Computed values

crystal; space group; case; lab value; method; remark; result
orthorhombic Os₂AlSi; Pmma, #51; -; -; r2SCAN; -; net magnetization 0.00 μ_B/atom
orthorhombic NOF; P2₁2₁2₁, #19; -; -; HSE06; -; calculated smallest valence-to-conduction band separation at the same k-point 5.23 eV
rhombohedral KLaS₂; R3̄m, #166; -; -; r2SCAN; -; high-frequency dielectric constant ε∞ 4.39
rhombohedral Tl₄(OH)Cl₃; R3m, #160; -; -; vdW-DF-cx; -; ΔEf -0.95 eV per atom
orthorhombic Hg₂GeO₄; Fddd, #70; -; -; G0W0 with spin-orbit coupling; -; calculated energy band gap 2.66 eV
low cristobalite (SiO₂); -; -; highest zone-centre phonon = 1196 cm⁻¹ (powder, infrared spectroscopy); r2SCAN+rVV10; -; "maximum phonon frequency ω_max at the Gamma point (no NAC) 1181 1/cm; Raman shift of the strongest line from 120 to 400 cm⁻¹ 244 1/cm; differential Raman cross-section per unit volume of the most intense peak between 120 and 400 cm⁻¹ 23.1 10⁻⁹ per cm and steradian; Raman efficiency summed over all non-longitudinal modes between 120 and 400 cm⁻¹ 31.2 10⁻⁹ per cm and steradian; integrated intensity of the strongest Raman peak between 120 and 400 cm⁻¹ relative to the whole spectrum 31 %"
Janus SnSeS; -; -; -; r2SCAN+rVV10; -; cell volume per atom 24.7 Å³/atom
rhombohedral BaTeO₃; R3m, #160; -; -; optB86b-vdW; -; ΔEf -2.01 eV per atom
trigonal Tl₂Se; P31m, #157; -; -; r2SCAN+rVV10; -; cell volume per atom 30.8 Å³/atom
tetragonal CsF₅; I4/mmm, #139; -; -; HSE06; -; calculated energy band gap 2.82 eV
monoclinic Ca₂ScAsO₆; P2₁/c, #14; -; -; r2SCAN; -; "calculated density 4.39 g/cc; energy relative to the most stable decomposition products 35 meV per atom; cohesive energy 5.69 eV per atom"
monoclinic CuI₃; Cm, #8; -; -; r2SCAN+rVV10; -; "polar well depth 25.1 meV per atom; polarization switching barrier 25.1 meV per atom"
monoclinic NiCr₂S₄; C2/m, #12; -; ordered moment = 1.57 μB (for Cr, 1.8 K, powder neutron diffraction); r2SCAN+rVV10; the magnetic order is undecided; "largest atom-resolved magnetic moment 2.60 μB; spontaneous magnetization 0.00 T; lowest energy among non-FM spin configurations, referenced to FM -80 meV per magnetic atom"
trigonal KBaPt₂P₂; P3̄m1, #164; -; -; r2SCAN; -; cell volume per atom 24.1 Å³/atom
orthorhombic YCoB₂; Pnma, #62; -; -; r2SCAN; -; ΔEf -0.49 eV per atom
YOI; P4/nmm; -; -; r2SCAN+rVV10; -; ΔEf -3.05 eV per atom
LuSI; Pmmn; -; -; r2SCAN+D4; -; static dielectric constant ε0 8.7
hexagonal LaThTaO₆; P6̄2c, #190; -; -; r2SCAN; -; ΔEf -3.70 eV per atom
monoclinic SrCaBe₄Si₄; P2/m, #10; non-spin-polarized; -; r2SCAN; -; "calculated density 2.93 g/cc; cohesive energy 4.01 eV per atom; DOS at EF 0.109 per eV per atom"
orthorhombic Rb₂PtICl₃; Amm2, #38; -; -; a thermal average over PBEsol's bands (fitted to HSE06's, with spin-orbit coupling); -; HSE06 hole conductivity mass m*_cond 2.787 m0
trigonal ScNb₃S₅; P3m1, #156; -; -; r2SCAN; -; "calculated density 5.01 g/cc; energy relative to the most stable decomposition products 238 meV per atom; cohesive energy 5.52 eV per atom; DOS at EF 0.32 per eV per atom"
tetragonal Tc₂AlSi₂; I4/mmm, #139; -; -; PBEsol; -; "calculated density 7.06 g/cc; DOS at EF 0.83 per eV per atom"
trigonal ScBe₂P₂; P3̄m1, #164; -; -; PBEsol with the coupling to phonons; -; electronic specific heat coefficient γ 4.79 mJ/(mol K²)
Na2Cu2ZrS4; C2/m; -; -; r2SCAN; -; electron effective mass m* 0.52 m0